SrHfO3 in Cmcm
functional: DFT (LDA)
calculated E$_{g}$^dir: 3.848 eV
lab value: SrHfO3 (Pnma): band gap = 6.1 eV (film, spectroscopic ellipsometry)

CuBTe$_{2}$ in #122
functional: DFT-PBEsol
calculated E$_{g}$^dir: 1.096 eV

Rb$_{2}$LaBiS$_{4}$ in #10
functional: DFT (r2SCAN)
calculated E$_{g}$^dir: 2.511 eV

Mg4SSe3 in Pm-3m, -1.5% uniaxial strain along [001], other dimensions held
functional: DD-r²SCANH
calculated E$_{g}$^dir: 3.411 eV

Ge$_{5}$Sn in #119
functional: hybrid DFT (HSE06)
remark: doubtful
calculated E$_{g}$^dir: 0.204 eV

wolframite-type scandium tantalate, -1% uniaxial strain along [010]
functional: evGW@r²SCAN
calculated E$_{g}$^dir: 6.805 eV

RbMgTlF$_{4}$ in #107
functional: B3PW91
calculated E$_{g}$^dir: 5.782 eV

K$_{2}$ZrH$_{6}$ in #189
functional: DD-r²SCANH
calculated E$_{g}$^dir: 6.204 eV

tin(II) sulfide (SnS) in #156
functional: B3LYP
calculated E$_{g}$^dir: 2.359 eV
lab value: SnS (alpha-SnS, orthorhombic Pnma): smallest direct gap = 1.3 eV (single crystal, 300 K, spectroscopic ellipsometry)

CdCN2 in R-3m, +0.5% biaxial strain in the (0001) plane
functional: MN12-SX
calculated E$_{g}$^dir: 3.266 eV

CsInCl2 in R-3m, on the lattice of CsInBr2
functional: DFT (r2SCAN)
calculated E$_{g}$^dir: 3.605 eV

ZnC4H4SeS3 in P1
functional: DFT (LDA)
calculated E$_{g}$^dir: 1.977 eV